Computed values

PBEsol predicts that rhombohedral In2Ga3P5 in R3m has a calculated minimum direct band gap of 0.781 eV. When Ga0.6In0.4P (alloy, F-43m) is measured, the optical gap is 1.85 eV (continuous film 3-3.5 nm thick on GaP(111), made by In ion implantation and annealing, optical absorption edge extrapolation).

LDA gives rock-salt cadmium monosulfide in Fm-3m a compression modulus of 93 GPa. In the lab, CdS (P63mc) shows a bulk modulus of 59 GPa.

r2SCAN gives tetragonal Sr3Hf2TiO9 in P4/mmm a V/N of 13.3 Å³/atom.

MACE-MPA-0 (machine-learned potential) gives trigonal PbSi3C4 in P3m1 (remark: without LO-TO splitting) a highest phonon wavenumber at q = 0 (without LO–TO splitting) of 784 1/cm.

EAM (force field) gives NiAg3 in Pm-3m (on the lattice of PtAg3) an aggregate compressional wave velocity V_P of 4.133 km/s, a speed of sound (shear waves, polycrystal) of 2.002 km/s and a Θ_D (elastic) of 266.2 K.

PET-MAD-S 1.6 (machine-learned potential) predicts that pyrochlore lutetium dititanate in Fd-3m has a V/N of 11.3 Å³/atom.

LDA gives Ti3IrSi4 in Pm (-1.5% uniaxial strain along [100]) a density of electronic states g(E) within roughly 0.2 eV on either side of the Fermi level of 0.584 states/eV per atom, an elastic strain energy of 2.473 meV per atom and a uniaxial stress (tension positive) of -3.669 GPa.

PBE gives tetragonal HfZr3O8 in P-4m2 (uniaxial strain ∥ [001]: +2.4%) a CBM effective mass of 0.96 m_0.

PET-MAD-S 1.6 (machine-learned potential) gives orthorhombic NbTaSiGe in Pmmm a lowest zone-center optical phonon frequency (negative if imaginary) of -90.02 1/cm.

LDA gives trigonal Pt5S7Se3 in P3m1 (P3m1 ordering, 10% unlike pairs) (remark: doubtful: it includes the strain energy of another functional's geometry) a ΔH_f of -0.48 eV atom⁻¹.

PBEsol predicts that zinc-blende HgSe in F-43m has a V/N of 29.0 Å³/atom. As measured, it has a volume of 28.15 Å³/atom (diffraction).

LDA predicts that CdHgZnS3 in P3m1 (-3.6% biaxial strain in the (0001) plane) has an elastic strain energy of 20.00 meV per atom and an average in-plane stress (tensile positive) of -4.013 GPa.

LDA gives cubic HfNF in F-43m a calculated minimum direct band gap of 4.167 eV.

PBEsol predicts that beta-magnesium dihydride in Pa-3 has a ΔH_f of -0.19 eV atom⁻¹. Measurements on MgH2 (P42/mnm) find a formation enthalpy of -75.3 kJ/mol (298.15 K).

PBEsol gives rock-salt indium mononitride in Fm-3m a lattice constant a of 4.640 Å, a mass density of 8.564 g/cm^3, an average nearest-neighbor distance of 2.320 Å, a d_min(In–first shell) of 2.320 Å and a maximum distance from In to its first-shell neighbors of 2.320 Å. In experiments on InN (P63mc), the density is 6.88 g/cm³.

LDA gives L12 scandium trialuminide (+0.75% (001) biaxial strain) a density of electronic states g(E) within roughly 0.2 eV on either side of the Fermi level of 0.339 states/eV per atom and an average Fermi velocity of 6.946 10⁵ m/s.